First-principles data

At the HSE06 level, copper incorporated on the zinc sublattice in BaCaZn (#129) (1 in every 8 substituted) shows a density of states within about 0.4 eV of the Fermi level of 0.818 states/eV per atom. At the r2SCAN level, indium incorporated on the germanium sublattice (site 2 of 3) in La2Pd3ZnGe4 (#21) (1 in every 12 substituted) shows a substitution energy of 0.25 eV. According to r2SCAN+rVV10, a neutral cadmium-site vacancy (site 3 of 3) in Cd3Ga2GeO8 (#8) (supercell size: 28 atoms) (remark: doubtful) has a computed widest gap near the Fermi level of 0.649 eV. At the HSE06 level, Ga3Al2NP4 (#8) shows an energy of formation of -0.53 eV/atom. According to optB88-vdW, the (1 1 0) facet of TiNb2Cu (#99) (4.6-Å-thick slab) has a density of states within about 0.2 eV of the Fermi level of 1.072 states/eV per atom. According to TM, zinc blende magnesium sulfide has a volume of 22.4 Å³/atom. When MgS (Fm-3m) is measured, the volume is 17.61 Å³/atom (diffraction). According to vdW-DF-cx, MgPt2In (#123) has a density of states within about 0.4 eV of the Fermi level of 0.304 states/eV per atom. According to HSE06, Ir substituting for Si in akimotoite (MgSiO3) (R-3) (1 in 14) has a computed widest gap near the Fermi level of 3.401 eV, a computed gap between filled and empty levels of 1.877 eV, a net spin moment of the cell of 1 μB and a largest spin moment on one atom of 0.732 μB. As measured, undoped MgSiO3 (enstatite, Pbca) has a band gap of 8.8 eV (300 K, normal-incidence specular reflectance). According to PBEsol, a (001)-oriented film of Fe5Co6Al (roughly 12 Å in thickness, corresponding to a {110} face of the cubic parent) has a computed band gap of 0.00 eV. According to TM, the (0 0 1) facet of NbPtGe (#62) (15.0-Å-thick slab) has a work function of 4.50 eV. At the r2SCAN level, the (3 1 1) facet of Pd3In (#221) (3.6-Å-thick slab) shows a density of states within about 0.2 eV of the Fermi level of 0.785 states/eV per atom. At the r2SCAN level, a neutral oxygen self-interstitial in Y6In2CO (#225) (30-atom supercell, elemental reference states) shows a defect formation energy of -4.07 eV. At the r2SCAN level, a (110)-oriented film of iron tetraphosphide (thickness ~9 Å, As replacing the outermost P atoms) shows an electron affinity of 4.33 eV. At the HISS level, nitrogen incorporated on the selenium sublattice in Zr3Zn4Se (#140) (1 in every 4 substituted) shows a density of states within about 0.4 eV of the Fermi level of 0.369 states/eV per atom. According to HSEsol, BeCd2SeTe2 (Imm2) has a computed smallest direct gap of 1.601 eV. According to r2SCAN+D3(BJ)-ATM, the (0 1 0) facet of Ag3AuS2 (#72) (19.0-Å-thick slab) has an electron affinity of 3.62 eV. At the PBEsol level, the (10-10) facet of Ca2Pd4InSn (#164) (7.9-Å-thick slab) (remark: doubtful) shows a density of states within about 0.2 eV of the Fermi level of 0.486 states/eV per atom. According to r2SCAN+D3(BJ), W2Se3Te (#1) has a lattice constant a of 3.355 Å, a lattice constant b of 5.802 Å and a lattice constant c of 13.85 Å. According to PBEsol, LaRhAl11 (P-1) has a density of states within about 0.4 eV of the Fermi level of 0.414 states/eV per atom. According to HSE06, the (0 0 1) facet of Rb2VSe5 (#5) (4.9-Å-thick slab) (remark: not the ground state) has a largest spin moment on one atom of 1.140 μB. According to PBEsol, the (1 0 0) facet of Cs2CuBrCl6 (#139) (3.7-Å-thick slab) has a surface energy of 0.13 J/m2. According to PBEsol, CoNi2 (#71) has a net moment of 0.98 μB/atom. According to r2SCAN+SOC, the (0 1 0) facet of Hf5Zn (#65) (12.9-Å-thick slab) has a density of states within about 0.2 eV of the Fermi level of 1.277 states/eV per atom. At the HSE12s level, the (1 0 0) facet of Co4PtNi8 (#12) (11.7-Å-thick slab) (remark: doubtful: it includes the strain energy of another functional's geometry) shows a surface energy of 0.71 J/m2.